First-principles data

PBE+D3(BJ) gives the point defect Mo_Nb in VNbSe4 [P-6m2] (1 in 4) a D(E) averaged from about 0.4 eV below to about 0.4 eV above EF of 0.544 states/eV per atom, a spin polarization near EF of -17.01 %, a net μ_spin per cell of 3.561 Bohr magnetons and a highest spin magnetic moment among all atomic sites of 0.827 Bohr magnetons.
r2SCAN meta-GGA gives the (001) surface of Mg6SiGe2 [Immm] (20.2 Å film) (remark: doubtful: it includes the strain energy of another functional's geometry) a specific surface energy of 0.90 J m-2.
HSE06 hybrid DFT gives the point defect S_Sn[0] in a sheet of SnS2 (36-atom cell) an E_vac − E_CBM of 5.09 eV.
EAM (force field) predicts that Co3Pt2Ni2 [I4/mmm] has a single-crystal elastic constant C44 of 94.77 GPa and a νH of 0.364.
DFT (PBE) predicts that the (110) facet of half-Heusler TaFeSb (6.3 Å film) (remark: doubtful) has a specific surface energy of 2.04 J m-2.
PBE+D3(BJ) gives a sheet of Sb2Te3 [Pnma] (1 layer) a formation energy per atom of 0.04 eV per atom.
DFT (PBE) predicts that the point defect Mn_Zn in ordered Mg0.5Zn0.5O [P3m1] (1 in 9) has a calculated largest energy gap near the Fermi level of 0.660 eV and a calculated HOMO-LUMO energy gap ΔEHL of 0.345 eV. Measurements on Mg0.5Zn0.5O (alloy) find a band gap of 4.5 eV (film).
DFT (PBEsol) gives shandite-type Co3Sn2S2 a ρ_calc of 7.574 g/cm³, a mean distance to the closest neighbouring atom of 2.282 Å, a lattice parameter along the a axis of 5.291 Å, a cell parameter along the c axis of 12.98 Å and an average distance from Co to its 2 nearest neighbors of 2.136 Å. When it is measured, the density is 7.25 g/cm³ (rhombohedral, 298 K, calculated from X-ray cell) and a = 5.372, c = 13.197 Å (powder neutron diffraction at room temperature).
PBE+D3(BJ) gives Al3P2As [P3m1] a calculated Eg (direct) of 2.402 eV.
r2SCAN meta-GGA predicts that the point defect Si_Sn[0] in ordered Si0.5Ge0.25Sn0.25 [P3m1] (36-atom cell) has a D(E) averaged from about 0.4 eV below to about 0.4 eV above EF of 0.043 states/eV per atom.
r2SCAN+rVV10 predicts that the (11-20) surface of VSe [P63/mmc] (5.5 Å film) (remark: not the ground state; doubtful: it includes the strain energy of another functional's geometry) has a specific surface energy of 1.44 J m-2.
r2SCAN meta-GGA gives the (010) facet of ordered Hf0.5Zr0.5O2 [Pc] (10.1 Å film) a specific surface energy of 2.02 J m-2.
DFT (PBEsol) predicts that the (010) facet of Fe3CoPdNi [Amm2] (7.4 Å film) has a D(E) averaged from about 0.2 eV below to about 0.2 eV above EF of 1.093 states/eV per atom, a spin polarization near EF of -70.87 % and a highest spin magnetic moment among all atomic sites of 2.995 Bohr magnetons.
DFT (PBEsol) predicts that MoPt [P-6m2] (under -1% of biaxial strain in the (0001) plane) has a lattice parameter along the a axis of 2.751 Å and a cell parameter along the c axis of 4.514 Å.
DFT (PBE) gives ordered Zr0.5Ti0.5S2 [P21/m] a volume of 19.2 Å3/atom.
r2SCAN meta-GGA gives NbWSi4 [Cmmm] a lattice parameter along the a axis of 4.586 Å, a unit cell dimension b of 7.980 Å, a cell parameter along the c axis of 4.584 Å, a ρ_calc of 7.704 g/cm³, a mean distance to the closest neighbouring atom of 2.648 Å and a shortest interatomic distance of 2.648 Å.